DFT results

Q: What does revTPSS give for rhombohedral Ca2InSbO6 in R3, no. 146 (remark: doubtful: it includes the strain energy of another functional's geometry)?
A: The formation enthalpy is -2.23 eV atom⁻¹.

Q: What does SCAN+rVV10 give for hexagonal Hf2InP in P63/mmc, no. 194 (biaxially strained by +0.75% in the (0001) plane)?
A: The electronic density of states near the Fermi level (within about 0.2 eV) is 0.291 states/eV per atom.

Q: What does r2SCAN give for tetragonal ordered CuS0.8Te0.2 in I-4, no. 82?
A: The reflectance at 589 nm is 80.01 %, the index of refraction n for 589 nm light is 0.310, the extinction coefficient k at 589 nm is 2.120, the index of refraction n for 193 nm light is 2.008 and the extinction coefficient k at 193 nm is 1.820.

Experimentally, AuCu (P4/mmm) has a volume of 14.39 Å³/atom (diffraction).
Q: What does mBEEF give for L10 AuCu in P4/mmm?
A: The mean atomic volume is 14.2 Å³ per atom.

Task: estimate the optB86b-vdW result for Fe3Ir4Si in I4/mmm (remark: not the ground state).
Answer: electronic density of states near the Fermi level (within about 0.2 eV) 1.134 states/eV per atom, spin polarization near EF -30.65 % and maximum site-projected spin moment 2.586 μ_B

Task: estimate the LDA result for cubic Sc3Te4 in I-43d, no. 220.
Answer: mean atomic volume 24.0 Å³ per atom

Task: estimate the PBEsol result for rhombohedral Nb2Ru3Sn2 in R3m, no. 160 (shear strain of +0.75% between the [1-100] and [11-20] directions).
Answer: strain energy 0.269 meV/atom and τ 0.661 GPa

Q: What does HSE06 give for tetragonal LaBiS in P4/nmm, no. 129 (biaxially strained by -1.6% in the (001) plane)?
A: The computed bandgap is 0.00 eV.